DFT results

monoclinic C₆Hf₄MoNb (C2/m) by r²SCAN+rVV10+SOC -> average DOS within approximately ±0.4 eV of the Fermi level 0.248 states/eV per atom
monoclinic CoV₅ (P2/m) by DFT (r2SCAN) -> average DOS within approximately ±0.4 eV of the Fermi level 1.056 states/eV per atom
tetragonal GeMg₄Mn₄Si₂Sn (I4mm) by PBEsol+SOC -> average DOS within approximately ±0.4 eV of the Fermi level 0.679 states/eV per atom, maximum local spin moment 2.434 Bohr magnetons, largest single-atom μ_orb (magnitude) 0.027 Bohr magnetons
monoclinic S₃SeSnTi (C2/m) by DFT (PBEsol) -> average DOS within approximately ±0.4 eV of the Fermi level 0.275 states/eV per atom, Hill shear modulus 22.09 GPa, Young's modulus (Voigt–Reuss–Hill average) 55.91 GPa, ν (Hill average) 0.266, isotropic aggregate VP 3.996 km/s, aggregate shear-wave velocity VS 2.257 km/s
monoclinic Au₉Ni₂Pt (C2/m) by DFT (r2SCAN) (remark: doubtful: the cells may be in different spin or electronic states, so their differences needn't come from the stated change) -> average DOS within approximately ±0.4 eV of the Fermi level 0.508 states/eV per atom, highest zone-center phonon frequency of the computed cell 194.2 cm-1, enthalpy of mixing ΔH_mix from the R-3m end members PtAu₃ and NiAu₃ -8.218 meV/atom
orthorhombic HfIn₃Nb₂Ti₆ (Cmmm), biaxially strained by +2.4% in the (001) plane, cell otherwise fixed by r²SCAN+rVV10+SOC -> average DOS within approximately ±0.4 eV of the Fermi level 1.115 states/eV per atom, elastic strain energy 16.09 meV/atom, half-trace of the in-plane stress tensor (compression negative) 5.541 GPa
monoclinic AsMg₂Sb₃Zn₄ (Cm) by hybrid DFT (HSE06) -> average DOS within approximately ±0.4 eV of the Fermi level 0.091 states/eV per atom
monoclinic AlS₄W (P2₁/c) by AM05 -> average DOS within approximately ±0.4 eV of the Fermi level 0.438 states/eV per atom
monoclinic LuSbTeY (C2/m) by optB88-vdW -> average DOS within approximately ±0.4 eV of the Fermi level 0.421 states/eV per atom
tetragonal NbPd₂Zn (I4/mmm) by DFT (PBEsol) -> average DOS within approximately ±0.4 eV of the Fermi level 0.805 states/eV per atom, Hill shear modulus 49.94 GPa, Young's modulus (Voigt–Reuss–Hill average) 138.0 GPa, highest zone-center phonon frequency of the computed cell 237.4 cm-1, ν (Hill average) 0.382
AlN₂Ti₃ MAX phase, in the Ti₃GaN₂ lattice by AM05 -> average DOS within approximately ±0.4 eV of the Fermi level 0.448 states/eV per atom
monoclinic HfPt₁₀Ta (C2/m), biaxial ε∥ = -1%, (001) plane by hybrid DFT (HSE06) -> average DOS within approximately ±0.4 eV of the Fermi level 0.556 states/eV per atom, half-trace of the in-plane stress tensor (compression negative) -2.679 GPa
orthorhombic In₃Pd₃Pt₃Sc₂Zr (Imm2) by r²SCAN+D3(BJ) -> average DOS within approximately ±0.4 eV of the Fermi level 0.480 states/eV per atom
monoclinic RuV₂ (C2/m) by DFT-LDA -> average DOS within approximately ±0.4 eV of the Fermi level 0.821 states/eV per atom
monoclinic CNbSe₂Ta (C2/m) by DFT-LDA -> average DOS within approximately ±0.4 eV of the Fermi level 0.232 states/eV per atom
monoclinic CoFe₃Ni₂ (C2/m) by DFT (PBEsol) -> average DOS within approximately ±0.4 eV of the Fermi level 1.161 states/eV per atom, degree of spin polarisation around EF -13.91 %, Hill shear modulus 86.05 GPa, Young's modulus (Voigt–Reuss–Hill average) 224.6 GPa, highest zone-center phonon frequency of the computed cell 309.6 cm-1, maximum local spin moment 2.545 Bohr magnetons
Heusler Ru₂SnZr by r²SCAN-L -> average DOS within approximately ±0.4 eV of the Fermi level 0.241 states/eV per atom
monoclinic Se₂Te₆TiZr₃ (P2/m) by r²SCAN+D3(BJ) -> average DOS within approximately ±0.4 eV of the Fermi level 0.296 states/eV per atom
tetragonal Bi₄Mg₃ZnZr₄ (I4mm) by DFT (r2SCAN) -> average DOS within approximately ±0.4 eV of the Fermi level 0.427 states/eV per atom, highest zone-center phonon frequency of the computed cell 242.6 cm-1, enthalpy of mixing ΔH_mix from the P4/nmm end members MgZrBi and ZnZrBi 7.327 meV/atom
tetragonal GaInMg₆Sr (P4mm) by BLYP -> average DOS within approximately ±0.4 eV of the Fermi level 0.424 states/eV per atom, highest zone-center phonon frequency of the computed cell 237.6 cm-1, enthalpy of mixing ΔH_mix from the P4/mmm end members SrMg₆Ga₂ and SrMg₆In₂ 1.068 meV/atom
monoclinic Al₃PtRu₂ (P2/m) by rev-vdW-DF2 -> average DOS within approximately ±0.4 eV of the Fermi level 0.363 states/eV per atom
monoclinic AgSe (C2/m) by rVV10 -> average DOS within approximately ±0.4 eV of the Fermi level 0.436 states/eV per atom, highest zone-center phonon frequency of the computed cell 191.7 cm-1
tetragonal Co₃NiSi₂ (P-4m2) by vdW-DF3-opt1 -> average DOS within approximately ±0.4 eV of the Fermi level 1.077 states/eV per atom
tetragonal Cu₄Rh (I4/m) by DFT (r2SCAN) -> average DOS within approximately ±0.4 eV of the Fermi level 0.577 states/eV per atom
B7N4Sb3 (I-4m2) by AM05 -> average DOS within approximately ±0.4 eV of the Fermi level 0.209 states/eV per atom
TaV (P4/nmm), 4 + 4 superlattice by DFT (PBEsol) -> average DOS within approximately ±0.4 eV of the Fermi level 1.396 states/eV per atom
CaYAu2Li2 (Cm) by DFT (r2SCAN) -> average DOS within approximately ±0.4 eV of the Fermi level 0.567 states/eV per atom, highest zone-center phonon frequency of the computed cell 389.2 cm-1, enthalpy of mixing ΔH_mix from the Imm2 end members CaAuLi and YAuLi -7.806 meV/atom
tetragonal MnSn₂ (manganese distannide) (I4/mcm) by hybrid DFT (HSE06) -> average DOS within approximately ±0.4 eV of the Fermi level 0.452 states/eV per atom, degree of spin polarisation around EF -20.14 %, maximum local spin moment 4.267 Bohr magnetons [experiment: ordered moment = 2.33 μB (for Mn, neutron diffraction)]
monoclinic Cu₄W (C2/m) by DFT (PBEsol) -> average DOS within approximately ±0.4 eV of the Fermi level 0.452 states/eV per atom
triclinic CaHN₂Sr (P-1) by BEEF-vdW -> average DOS within approximately ±0.4 eV of the Fermi level 0.407 states/eV per atom, enthalpy of mixing ΔH_mix from the C2/c end members Sr₂N₂H and Ca₂N₂H 9.978 meV/atom
Ti4NiPd (P4/mmm) by BEEF-vdW -> average DOS within approximately ±0.4 eV of the Fermi level 0.885 states/eV per atom
L10 MnPd (P4/mmm), +3% uniaxial strain along [001], other dimensions held by DFT-LDA -> average DOS within approximately ±0.4 eV of the Fermi level 0.526 states/eV per atom, maximum local spin moment 3.645 Bohr magnetons [experiment: unstrained MnPd (CuAuI type, P4/mmm): ordered moment = 4.4 μB (for Mn, 298 K, neutron diffraction)]